## K4ZrCO6 [Imm2]
r2SCAN meta-GGA results
m_h* (harmonic average over directions): 3.734 mₑ

## TaVN2 [P-6m2], +2.4% biaxial strain in the (10-10) plane
DFT (PBE) results
V/N: 10.2 Å3/atom

## cobalt monosilicide [Fm-3m]
WC results
remark: doubtful: it includes the strain energy of another functional's geometry
energy difference ΔE with respect to the P213 phase: 732.1 meV atom⁻¹

## willemite-II Si3N4 [I-43d], at 3 GPa
MACE-MPA-0 (machine-learned potential) results
V/N: 9.6 Å3/atom
experimental value: Si3N4 (P63/m) at ambient pressure: volume 10.39 Å³/atom (200 K, diffraction)

## lanthanum yttrium oxide [P3m1]
DFT (PBEsol) results
ε_s: 21.7
experimental value: LaYO3 (Pnma): static permittivity 29 (film, La2O3 and Y2O3 combined 1:1)

## CsLuMn2O6 [P-6m2]
DFT (PBE) results
ΔE_f: -1.71 eV atom⁻¹

## Au2Bi2PNCl2 [R3m], at 1.5 GPa
r2SCAN meta-GGA results
density of states within about 0.2 eV of the Fermi energy: 0.293 states/eV per atom

## Hf3Ti2WN6 [Pm]
PET-OMat-S (machine-learned potential) results
V/N: 10.8 Å3/atom

## Li4GeCS6 [Cm]
HSE06@PBE results
theoretical E_gap: 2.26 eV

## Ba2CaTeO6 [Fm-3m]
DFT (PBEsol) results
remark: doubtful
ε_s: 18.5

## MoAsBr [R3m]
PBE+D3(BJ) results
m_h* (harmonic average over directions): 1.153 mₑ
G_H: 38.59 GPa
modulus of elasticity (Hill average): 94.41 GPa
second-order elastic constant C11: 161.5 GPa
second-order elastic constant C12: 36.30 GPa

## Ga3AlO6 [Cm], -0.5% equibiaxial strain in (100)
DFT (PBE) results
largest O–ligand distance in the first coordination shell: 2.090 angstrom
strain perpendicular to the (100) plane: 0.569 %